[vdW-DF3-opt2] YAB (YAl3(BO3)4) (R32): a = 9.324 Å, c = 7.229 Å; vs lab value: a = 9.287 Å
[r2SCAN+D4] Cs2MgSn3Se8 (P212121, #19): a = 7.967 Å, lattice constant b = 12.867 Å, c = 18.577 Å; vs lab value: a = 7.905, b = 12.766, c = 18.474 Å (293 K, diffraction, on the paper's own axes)
[DFT-PBEsol] Tl2SnS3 (C2/m, #12): a = 22.855 Å, lattice constant b = 3.834 Å, c = 7.307 Å, angle between the a and c axes = 90.34 deg
[r2SCAN+D3] monoclinic Cu2GeS3 (Cc, #9): a = 6.385 Å, lattice constant b = 11.151 Å, c = 6.402 Å, angle between the a and c axes = 109.02 deg; vs lab value: a = 5.3 Å (on the paper's own axes)
[vdW-DF2] EuIr2Si2 (I4/mmm, #139): a = 4.234 Å, c = 10.452 Å; vs lab value: a = 4.074, c = 10.108 Å (diffraction)
[PBE+U] Pb3BiV3O12 (Cc): a = 10.994 Å, lattice constant b = 15.556 Å, c = 9.507 Å, angle between the a and c axes = 125.33 deg
[BLYP] zinc-blende CdS (F-43m): a = 6.038 Å; vs lab value: a = 5.82 Å (zincblende, 300 K)
[PBE0] RbY(TeO3)2 (Pnma, #62): a = 13.937 Å, lattice constant b = 6.026 Å, c = 8.996 Å; vs lab value: a = 13.728, b = 6.041, c = 8.632 Å (298 K, diffraction, on the paper's own axes)